Simulation summary

Task: estimate the RPA@r²SCAN result for tetragonal ordered PbS0.5Te0.5 in P4/mmm, #123.
Answer: formation energy per atom -0.48 eV atom⁻¹

Task: estimate the PET-MAD-S 1.6+D3(BJ) (machine-learned potential) result for orthorhombic AgBr3Fr4 in Cmmm, #65 (remark: doubtful: it relaxed to a cell whose proportions differ from the given one's by over 8%).
Answer: formation energy per atom -1.45 eV atom⁻¹

Task: estimate the SevenNet-l3i5 (machine-learned potential) result for tetragonal Ag3Pt4 in I4/mmm, #139.
Answer: formation energy per atom 0.04 eV atom⁻¹

Q: What does MS-PBEl give for WMoCo3Al3 in Pmm2 (remark: doubtful: it includes the strain energy of another functional's geometry)?
A: The formation energy per atom is -0.16 eV atom⁻¹.

Q: What does PBEsol give for IrCu4Al5 in C2/m?
A: The formation energy per atom is -0.35 eV atom⁻¹.

Task: estimate the mBEEF result for monoclinic Hf5Ta2 in C2/m, #12.
Answer: formation energy per atom 0.11 eV atom⁻¹

Task: estimate the AM05 result for tetragonal KScSe2 in P4/mbm, #127 (remark: doubtful: it includes the strain energy of another functional's geometry).
Answer: formation energy per atom -1.25 eV atom⁻¹

Q: What does MACE-MPA-0 (machine-learned potential) give for monoclinic strontium orthoplumbate in P21/c, #14?
A: The formation energy per atom is -2.13 eV atom⁻¹.
Measurements on Sr2PbO4 (Pbam) find a formation enthalpy of -1565 kJ/mol (powder, 298.15 K, isoperibol solution calorimetry in 6M HCl).

Task: estimate the optB88-vdW result for tetragonal HfNbS6Sr2 in P4/mmm, #123.
Answer: formation energy per atom -1.85 eV atom⁻¹

Task: estimate the HSE06+D3(BJ) result for trigonal CSe2TaV in P3m1, #156.
Answer: formation energy per atom -0.83 eV atom⁻¹

Q: What does PBEsol give for tetragonal ordered CaMg0.5Hg0.5P2 in I-4m2, #119?
A: The formation energy per atom is -0.57 eV atom⁻¹.

Task: estimate the PBEsol result for rhombohedral Bi2NaO6Ru in R3, #146.
Answer: formation energy per atom -1.27 eV atom⁻¹

Q: What does optB88-vdW give for tetragonal Ag3F7Zn2 in I4/mmm, #139 (remark: doubtful: it includes the strain energy of another functional's geometry)?
A: The formation energy per atom is -1.85 eV atom⁻¹.

Task: estimate the PET-OMAD-S (machine-learned potential) result for hexagonal HgPbTe2 in P63mc, #186.
Answer: formation energy per atom -0.11 eV atom⁻¹

Q: What does PBEsol give for vacancy-ordered double perovskite cesium hexaiodostannate(IV)?
A: The formation energy per atom is -1.14 eV atom⁻¹.

Task: estimate the r2SCAN result for orthorhombic NiO8Sb2Ti in Cmmm, #65.
Answer: formation energy per atom -2.01 eV atom⁻¹

Q: What does PBEsol give for trigonal Al6CoRhW4 in P-3m1, #164?
A: The formation energy per atom is -0.28 eV atom⁻¹.

Q: What does PET-OMat-S (machine-learned potential) give for tetragonal Au3BiSe4 in I-42m, #121?
A: The formation energy per atom is -0.02 eV atom⁻¹.

Task: estimate the RPA@PBEsol result for rhombohedral AlHf2N in R3m, #160 (remark: doubtful: it includes the strain energy of another functional's geometry).
Answer: formation energy per atom -1.03 eV atom⁻¹

Q: What does r2SCAN give for rhombohedral C4CrTiV2 in R3m, #160 (remark: doubtful: a missing or small moment may come from starting with too little spin, or none)?
A: The formation energy per atom is -0.49 eV atom⁻¹.

Task: estimate the SevenNet-l3i5 (machine-learned potential) result for tetragonal CoCu3NiPt in P4mm, #99.
Answer: formation energy per atom 0.03 eV atom⁻¹

Task: estimate the MACE-MPA-0 (machine-learned potential) result for B2 NiTi in Pm-3m, #221.
Answer: formation energy per atom -0.35 eV atom⁻¹
In experiments on it, the formation enthalpy is -15.9 kcal/mol (CsCl type, 298 K).

Task: estimate the PBEsol result for monoclinic AsIn3NSb in Cm, #8 (Cm ordering, 67% unlike pairs).
Answer: formation energy per atom 0.10 eV atom⁻¹

Task: estimate the MACE-MPA-0 (machine-learned potential) result for Cs2UO2Cl4 in C2/m.
Answer: formation energy per atom -2.42 eV atom⁻¹

Q: What does r2SCAN give for Ta2MnRu in P4/mmm?
A: The formation energy per atom is -0.26 eV atom⁻¹.

Task: estimate the SevenNet-l3i5 (machine-learned potential) result for NaCl-type mercuric sulfide.
Answer: formation energy per atom 0.03 eV atom⁻¹
Experimentally, HgS (cinnabar (red), P3121) has a formation enthalpy of -13.9 kcal/mol, or -0.3014 eV/atom.

Task: estimate the PBEsol result for orthorhombic ordered Ba0.5Ca0.5Mg2Sb2 in Cmme, #67.
Answer: formation energy per atom -0.65 eV atom⁻¹

Q: What does rev-vdW-DF2 give for orthorhombic Hf4Mo in Fmmm, #69 (remark: doubtful: it includes the strain energy of another functional's geometry)?
A: The formation energy per atom is 0.11 eV atom⁻¹.

Q: What does PBEsol give for Ru2RhNi2Ga5 in R-3m?
A: The formation energy per atom is -0.44 eV atom⁻¹.

Task: estimate the BEEF-vdW result for rhombohedral As4Ga6InP3 in R3m, #160 (remark: doubtful: it includes the strain energy of another functional's geometry).
Answer: formation energy per atom -0.33 eV atom⁻¹

Q: What does PBEsol give for trigonal GeMgSe3Zn in P3m1, #156?
A: The formation energy per atom is -0.62 eV atom⁻¹.

Task: estimate the r2SCAN result for rhombohedral CoCu2W in R-3m, #166.
Answer: formation energy per atom 0.37 eV atom⁻¹